Calculated properties

Crystal  Space group  Method  Remark  Volume [Å³/atom]  observed
HfPdSi  Pnma, No. 62  SevenNet-0 (machine-learned potential)  -  16  volume = 16.05 Å³/atom (diffraction)
BaSrAgBi  F-43m, No. 216  r2SCAN  -  35  -
LaRhP  P63/mmc, No. 194  PBEsol  -  20  -
Y3Ag2Al  P-3m1, No. 164  r2SCAN  -  24  -
MgGa2Al2  I4/mmm, No. 139  PBEsol  -  19  -
SnGe5Si2  I-4  LDA  -  23  -
Cs2CdNiF6  Fm-3m, No. 225  HSE06  not the ground state  16  -
ZnLaSn  I4/mmm, No. 139  r2SCAN+SOC  -  26  -
BaSrCuSb  F-43m  r2SCAN  -  33  -
gold(III) phosphate  C2/c, No. 15  r2SCAN+D3(BJ)  -  14  -
Ti2SnS4Te2  Cm, No. 8  r2SCAN+D3(BJ)  -  24  -
Ag2Ga2SO3  C2, No. 5  HSE06  -  15  -
Ga3AlAs4  Fmm2  PBEsol  -  23  -
In5SnSb3Te  P1, No. 1  PBEsol  -  35  -
ordered In0.25Ga0.75Te0.5S0.5  Cm, No. 8  r2SCAN+D3(BJ)  -  27  -
ordered AgTlS1.5Se0.5  P1, No. 1  PBEsol  -  26  -